Calculated properties

rutile (titanium dioxide) by HSE => computed band-gap energy 3.44 eV [expt.: band gap 3.05 eV (rutile)]
Zr4SiN2 (space group Cmcm) by r²SCAN => magnetization M 0.00 μB per atom
Ag2MgGeS4 (space group I-4) by G0W0@r2SCAN (with r2SCAN's spin-orbit coupling added) => computed G0W0+SOC direct–fundamental gap difference 0.00 eV
La2Pt6Si (space group R-3m), (20-25) slab by DFT-LDA => specific surface energy 1.59 J/m²
NaLiZnSiTe4 (space group I-4) by HSE => volume 31.1 A^3/atom
Li2Nd2Ge3 (space group Cmcm), (001) surface by r²SCAN => workfunction 3.61 eV
Ni3Sn-type Mn3Sn by r²SCAN => volume 16.5 A^3/atom [expt.: volume 15.77 Å³/atom (diffraction)]
potassium dihydrogen vanadate (KVO2(OH)2) (space group Fdd2) by r²SCAN => computed direct band gap 4.09 eV